First-principles data

| compound | symmetry | case | functional | remark | result | expt. |
|---|---|---|---|---|---|---|
| sudovikovite (PtSe2) | - | under +1.5% of biaxial strain in the (0001) plane | PBE+D3(BJ) | doubtful: the average over energy may be far from the value at the Fermi level itself, and can even change the other way | density of states within about 0.4 eV of the Fermi level 0.267 states/eV per atom | - |
| cubic Al | Fm-3m, #225 | (311)-oriented surface, 6.1 Å film | WC | doubtful: it includes the strain energy of another functional's geometry | surface energy 1.07 J/m2 | Al (fcc, Fm-3m): mean surface energy 1.085 J/m² (polycrystal) |
| tetragonal MoW3O12 | P4, #75 | Ta incorporated on the W sublattice (site 3 of 3), 1 in 6 | GGA-PBE | - | lattice constant a 5.376 Å; lattice constant c 8.035 Å; mean distance from the doped site to its 5 nearest neighbours 1.939 Å; change in volume per atom 2.355 % | - |
| monoclinic LaBa2SbO6 | C2/m, #12 | (010)-oriented surface, 12.1 Å film | GGA-PBEsol | - | mean distance to the nearest neighbour 2.164 Å; distance between the film's outermost nuclei 11.28 Å; shortest distance between two atoms 1.931 Å | - |
| monoclinic Ge3Si3N8 | Pm, #6 | Ga incorporated on the Ge sublattice (site 2 of 3), 1 in 6 | HSE | doubtful | net spin moment of the cell 0.000 μB; largest spin moment on one atom 0.231 μB | - |
| Ti4PdPt3Sn4 | P-43m | - | rSCAN | - | volume 19.7 Å³/atom | - |
| WMo3Se6Te2 | - | sheet | MACE-MPA-0 (machine-learned potential) | - | energy of mixing from W2Se3Te and Mo2Se3Te as such sheets -4.579 meV/atom | - |
| SiAs | - | sheet | LDA | - | electron affinity 4.07 eV | - |
| trigonal BAlN2 | P3m1, #156 | (11-20)-oriented surface, 7.1 Å film | CHGNet 0.3.0 (machine-learned potential) | - | surface energy 0.33 J/m2 | - |
| monoclinic Ag3LiCl4 | C2/m, #12 | (100)-oriented surface, 6.4 Å film | GGA-PBEsol | doubtful: it includes the strain energy of another functional's geometry | surface energy 0.22 J/m2 | - |
| orthorhombic CuSe2 | Pnnm, #58 | (100)-oriented surface, 12.7 Å film | GGA-PBE | - | work function 5.03 eV | - |
| monoclinic MoBaP2O8 | C2/m, #12 | - | GGA-PBE | - | calculated band gap 0.00 eV | - |
| SnCsI2Br perovskite | P4/mmm, #123 | - | revPBE | doubtful: it includes the strain energy of another functional's geometry | energy of mixing from CsSnI3 and CsSnBr3 in the Pm-3m structure 2.992 meV/atom | - |
| Sr2NbTiO6 | P4/mmm | neutral O vacancy (next to 2 Nb), 30-atom cell, from the pure elements | GGA-PBE | doubtful: it includes the strain energy of another functional's geometry | defect formation energy 5.99 eV | - |
| SiO2 | Cc | (010) surface, 4.4 Å film | HSE06@PBE | - | calculated smallest direct gap 7.274 eV | bulk SiO2 (P42/mnm): optical gap 8.75 eV (single crystal, 290 K, optical absorption threshold) |
| trigonal CuAuSb2 | P-3m1, #164 | (10-10)-oriented surface, 11.3 Å film | GGA-PBE | - | density of states within about 0.2 eV of the Fermi level 0.313 states/eV per atom | - |
| monoclinic SnTiSe4 | P2/m, #10 | sheet, 1 layer | PET-MAD-S 1.6 (machine-learned potential) | doubtful: it includes the strain energy of another functional's geometry | cleavage energy 0.06 J/m2 | - |
| trigonal Zn4Hg2Se5Te | P3m1, #156 | - | HSE | - | calculated gap between filled and empty levels 0.021 eV | - |
| orthorhombic AlBa3As3 | Cmce, #64 | - | PET-OMAD-S+D3(BJ) (machine-learned potential) | - | energy of formation -1.04 eV/atom | - |
| orthorhombic RbCs5O6 | Imm2, #44 | - | PBE+D3(BJ) | - | mean electron mass 0.60 m_e | - |
| PtSn2S3Se3 | - | neutral vacancy on the S sublattice (site 1 of 3) in a sheet, 27-atom cell | HSE06@PBE | doubtful | ionization energy 5.76 eV | - |
| Pb2SnI6 | P-3m1 | Se substituting for I (site 1 of 3), 1 in 24 | PBE+D3(BJ) | - | net spin moment of the cell 0.993 μB; largest spin moment on one atom 0.249 μB | - |
| GeSe | - | sheet | HSEsol | - | electron affinity 3.26 eV | - |
| HfVSe4 | C2/m | sheet, 1 layer | HSE | doubtful: this k-mesh is coarse for a metal | work function 6.00 eV | - |